Calculated properties

## Pb3Se7Zr2 (space group I4/mmm)
SevenNet-0 (machine-learned potential) results
volume: 28.9 Å³/atom

## ZnTe (space group P63mc)
Stillinger-Weber (force field) results
volume: 28.4 Å³/atom
lab value: ZnTe (F-43m): volume 28.22 Å³/atom (diffraction)

## CdEu2Zn (space group P4/mmm), pressurized to 1 GPa
DFT-PBEsol results
volume: 25.4 Å³/atom

## ThPb3 (space group Pm-3m)
DFT-PBEsol results
volume: 28.3 Å³/atom
lab value: volume 28.61 Å³/atom (diffraction)

## Nb3S8Ta (space group P2/m), (001) plane strained biaxially by +1.5%
MACE-MPA-0 (machine-learned potential) results
remark: doubtful: it relaxed to a cell whose proportions differ from the given one's by over 8%
volume: 20.6 Å³/atom

## CoTaTi (space group P3m1)
DFT-PBE results
volume: 15.1 Å³/atom

## P3Sn (space group R-3m), pressurized to 8 GPa
DFT (r2SCAN) results
volume: 18.5 Å³/atom
lab value: P3Sn (R-3m) at ambient pressure: volume 20.65 Å³/atom (diffraction)

## Ag2AuIn3Sn2 (space group Pm)
DFT-PBE results
volume: 24.5 Å³/atom